Task: estimate the DFT-PBEsol result for CuNiY2 (space group Amm2).
Answer: Poisson's ratio (Voigt–Reuss–Hill average) 0.350, speed of sound (longitudinal, polycrystalline) 4.295 km s⁻¹, S-wave velocity of the polycrystalline material 2.061 km s⁻¹ and ΘD (elastic) 254.1 K

Q: What does DFT-PBEsol give for IrSiTa (space group F-43m)?
A: The Poisson's ratio (Voigt–Reuss–Hill average) is 0.328, the speed of sound (longitudinal, polycrystalline) is 5.170 km s⁻¹, the S-wave velocity of the polycrystalline material is 2.617 km s⁻¹ and the ΘD (elastic) is 339.2 K.

Q: What does DFT (r2SCAN) give for B3 magnesium selenide?
A: The Poisson's ratio (Voigt–Reuss–Hill average) is 0.341, the speed of sound (longitudinal, polycrystalline) is 4.765 km s⁻¹, the S-wave velocity of the polycrystalline material is 2.341 km s⁻¹ and the ΘD (elastic) is 263.6 K.

Task: estimate the DFT (r2SCAN) result for aluminum phosphate (AlPO4) (space group I-4) (remark: doubtful: two programs disagree under PBEsol).
Answer: Poisson's ratio (Voigt–Reuss–Hill average) 0.128
As measured, AlPO4 (α-quartz type, P3121) has a Poisson's ratio of 0.09 (298 K, Hill average from single-crystal constants, ultrasonic pulse).

Task: estimate the DFT-PBEsol result for GaNiTa (space group F-43m).
Answer: Poisson's ratio (Voigt–Reuss–Hill average) 0.274, speed of sound (longitudinal, polycrystalline) 5.287 km s⁻¹, S-wave velocity of the polycrystalline material 2.951 km s⁻¹ and ΘD (elastic) 394.4 K

Task: estimate the DFT (r2SCAN) result for antifluorite magnesium germanide (space group Fm-3m).
Answer: Poisson's ratio (Voigt–Reuss–Hill average) 0.158, speed of sound (longitudinal, polycrystalline) 6.273 km s⁻¹, S-wave velocity of the polycrystalline material 3.997 km s⁻¹ and ΘD (elastic) 471.2 K
Experiment gives it a Debye temperature of 492 K (from elastic constants measured by sound velocities at 80-300 K).

Task: estimate the DFT-PBEsol result for MoNiPtTi (space group Pmmm).
Answer: Poisson's ratio (Voigt–Reuss–Hill average) 0.307, speed of sound (longitudinal, polycrystalline) 5.610 km s⁻¹, S-wave velocity of the polycrystalline material 2.959 km s⁻¹ and ΘD (elastic) 410.7 K

Q: What does HSEsol give for BaTiF6 (space group Fm-3m)?
A: The Poisson's ratio (Voigt–Reuss–Hill average) is 0.344.

Q: What does DFT-PBEsol give for Ba2GaSn (space group Amm2)?
A: The Poisson's ratio (Voigt–Reuss–Hill average) is 0.265, the speed of sound (longitudinal, polycrystalline) is 2.985 km s⁻¹, the S-wave velocity of the polycrystalline material is 1.689 km s⁻¹ and the ΘD (elastic) is 169.1 K.

Task: estimate the DFT (r2SCAN) result for Ag2CuMg (space group Pmm2).
Answer: Poisson's ratio (Voigt–Reuss–Hill average) 0.383, speed of sound (longitudinal, polycrystalline) 3.937 km s⁻¹, S-wave velocity of the polycrystalline material 1.715 km s⁻¹ and ΘD (elastic) 228.1 K

Q: What does DFT-PBEsol give for Hf3Sn (space group Pm-3n)?
A: The Poisson's ratio (Voigt–Reuss–Hill average) is 0.341, the speed of sound (longitudinal, polycrystalline) is 3.675 km s⁻¹, the S-wave velocity of the polycrystalline material is 1.806 km s⁻¹ and the ΘD (elastic) is 218.8 K.

Q: What does DFT-PBEsol give for Hf3SiO8 (space group P-43m)?
A: The Poisson's ratio (Voigt–Reuss–Hill average) is 0.326, the speed of sound (longitudinal, polycrystalline) is 6.438 km s⁻¹, the S-wave velocity of the polycrystalline material is 3.273 km s⁻¹ and the ΘD (elastic) is 503.2 K.